Within HSE06@PBE, SiC7 in P-43m is found to have a calculated band gap of 3.74 eV. KBiHf₂O₆ in I4̄2m was studied in r2SCANh, where its calculated band gap equals 3.53 eV. In₂Si₂O₇ in C2/m (+3% (100) biaxial strain) was studied in DFT (PBE), where its calculated band gap equals 2.88 eV. Pd₃Au₃Sn₂ in R3̄m was studied in r2SCAN meta-GGA, where its calculated band gap equals 0.00 eV. Within r2SCAN meta-GGA, WTeO6 in P4/mmm (at 5 GPa) (remark: doubtful) is found to have a calculated band gap of 0.53 eV. GeSiO₄ in P2₁/c (uniaxial strain ∥ [010]: +1%, transverse dimensions constant) was studied in PW91, where its calculated band gap equals 2.96 eV. Within PBE+D3(BJ), Ge₂Sn₃Si₃ in R3m (at 1 GPa) is found to have a calculated band gap of 0.00 eV. NbTa in Cmmm was studied in r2SCAN meta-GGA, where its calculated band gap equals 0.00 eV. zinc-blende InSb (uniaxial [001] strain of -1%) was studied in HSE03 (remark: doubtful: the step to a band edge, which was taken from another method's bands, may not hold here), where its calculated band gap equals 0.00 eV. In the lab, unstrained InSb (sphalerite, F-43m) shows a band gap of 0.17 eV (300 K, direct). wurtzite MgO in P63mc (on the lattice of ZnO) was studied in r2SCAN meta-GGA, where its calculated band gap equals 4.30 eV. As measured, unstrained MgO (Fm-3m) has a band gap of 7.8 eV. Al₇N₂P₃As₂ in Cm was studied in DFT-LDA, where its calculated band gap equals 0.86 eV. Within DFT (PBE), Si₃C₂Ge in C222₁ is found to have a calculated band gap of 0.33 eV. beta-Mo₂N (-0.5% (001) biaxial strain) was studied in DFT (PBEsol), where its calculated band gap equals 0.00 eV. In experiments on unstrained Mo2N (phase not stated), the band gap is 0 eV (a metal, no gap). SbB₇N₈ in Imm2 (fixed AlB₇N₈ cell) was studied in PBE+D3(BJ), where its calculated band gap equals 0.00 eV. W₂MoO₉ in Cmmm (+2.4% (001) biaxial strain) was studied in HSE06@PBE, where its calculated band gap equals 1.83 eV. Within HSE06 hybrid DFT, Sn3MgO4 in P4mm is found to have a calculated band gap of 1.87 eV. Within DFT-LDA, Al₂AsSb in P4̄m2 (uniaxial strain ∥ [100]: -3%, transverse dimensions constant) is found to have a calculated band gap of 0.60 eV. Within vdW-DF-cx, delafossite AgInO₂ is found to have a calculated band gap of 0.29 eV. As measured, it has a band gap of 2.05 eV (3-layer polytype, powder, diffuse reflectance). Within HSE06+D3(BJ)-ATM, LuAgV₄O₁₂ in P1̄ is found to have a calculated band gap of 2.68 eV. Within DFT (PBEsol), AgNbS₃ in R3c is found to have a calculated band gap of 0.22 eV. GeBi2Se2Te2 in I-4m2 was studied in DFT-LDA, where its calculated band gap equals 0.00 eV. Within HSE06 hybrid DFT, HgCd₃S₃Se in P3m1 (fixed HgZn₃S₃Se cell) is found to have a calculated band gap of 1.65 eV. MgZnO₂ in C2/m was studied in DFT (PBE), where its calculated band gap equals 2.27 eV. Experiment gives Mg0.5Zn0.5O (alloy) a band gap of 4.5 eV (film, metastable solid solution). Ruddlesden-Popper Sr2SnO4 in I4/mmm was studied in SCAN, where its calculated band gap equals 3.49 eV. In experiments on Sr2SnO4 (Cmce), the optical gap is 4.6 eV (roughly, at an unstated temperature, by optical absorption).